First-principles data

compound, symmetry, system, observed, method, remark, top zone-centre optical mode [cm⁻¹]
Si2TaTi, Pmmm, constrained to the ZrTiSi2 lattice, -, PET-OMat-S (machine-learned potential), without LO-TO splitting, 323
AlGaPSb, Pmm2, ε_biax = +1% in the (010) plane, -, PET-OMat-S+D3(BJ) (machine-learned potential), without LO-TO splitting, 399
CrSi2, P6422, -1.2% uniaxial strain along [0001], "CrSi2 (P6222): highest zone-centre phonon = 456 cm⁻¹ (the highest Raman-active mode, at 295 K, by Raman spectroscopy, on a single crystal)", PET-MAD-S 1.6 (machine-learned potential), without LO-TO splitting, 484
O2SnZn, P4mm, -, -, MACE-MPA-0+D3(BJ) (machine-learned potential), doubtful: it relaxed to a cell whose proportions differ from the given one's by over 8%; without LO-TO splitting, 532
O7ScSi2Y, C2, ε_biax = +3.6% in the (001) plane, -, PBEsol, without LO-TO splitting, 998
magnesium orthosilicate (Mg2SiO4), P-3m1, -, "Mg2SiO4 (spinel, Fd-3m): highest zone-centre phonon = 837 cm⁻¹ (powder, micro-Raman)", rigid-ion Morse (force field), without LO-TO splitting, 889
HfN3Ti2, P-3m1, -, -, PET-OMAD-S (machine-learned potential), without LO-TO splitting, 589
GaN2Sc, P3m1, -, -, PBE, without LO-TO splitting, 601
CsCl-type MgPd, Pm-3m, +3% uniaxial deformation along [001], -, LDA, without LO-TO splitting, 264
CoFe2Pt, P-6m2, -, -, SevenNet-0 (machine-learned potential), without LO-TO splitting, 261
Cs4I12SnTi, R-3m, -, -, MACE-MPA-0 (machine-learned potential), without LO-TO splitting, 178
Zn5S3Te2, R3m, -, -, LDA, without LO-TO splitting, 341